Simulation summary

| Compound | Space group | System | Method | Result | experiment |
|---|---|---|---|---|---|
| cesium lanthanum indium chloride (CsLaIn2Cl6) | R3 | - | HSE06 | atomic volume 39.3 Å³ per atom | - |
| cadmium mercury telluride (CdHg7Te8) | R3m | - | BEEF-vdW | theoretical energy gap 0.00 eV | - |
| C8H8N18O8 | P-1 | +1% biaxial strain in the (001) plane | HSE06+D3 | distance from O to its farthest first-shell neighbor 1.225 Å; εzz (z normal to the (001) plane) -0.497 % | - |
| Ga5InAl2As7Sb | Pm | +1% uniaxial deformation along [001] | PBEsol | ΔE vs. the undeformed cell 0.800 meV atom⁻¹; applied uniaxial stress (σ > 0 for tension) 1.094 GPa | - |
| Y4AgAl3 | Pmm2 | - | PET-OMat-S (machine-learned potential) | formation energy -0.38 eV/atom | - |
| nickel aluminum selenide (Ni5AlSe2) | I4/mmm | - | vdW-DF-cx | mean density of states in a window of roughly ±0.2 eV centred on EF 0.562 states/eV per atom | - |
| stannite Cu2ZnGeSe4 | I-42m | +0.75% biaxial strain in the (110) plane | PBEsol | atomic volume 21.6 Å³ per atom | unstrained Cu2ZnGeSe4 (I-42m): volume 21.73 Å³/atom (diffraction) |
| Li5HCl4 | I4/mmm | +1% uniaxial strain along [110] | r2SCAN | ΔE vs. the undeformed cell 0.182 meV atom⁻¹; applied uniaxial stress (σ > 0 for tension) 0.486 GPa | - |
| PtZn | Pmmn | on the lattice of PtAg | PBEsol | Debye temperature from elastic constants 196.6 K | - |
| tungsten vanadium tin sulfide (W2VSnS8) | P3m1 | - | rev-vdW-DF2 | mean density of states in a window of roughly ±0.4 eV centred on EF 0.420 states/eV per atom; spin polarization P close to the Fermi level 17.55 %; largest on-site spin moment 0.921 μ_B | - |
| Ti3Nb2ZrGe2Si | Amm2 | - | vdW-DF-cx | mean density of states in a window of roughly ±0.2 eV centred on EF 0.350 states/eV per atom | - |
| Al2K2Se3S | Pm | constrained to the Rb2Al2Se3S lattice | HSE06 | theoretical energy gap 3.61 eV | - |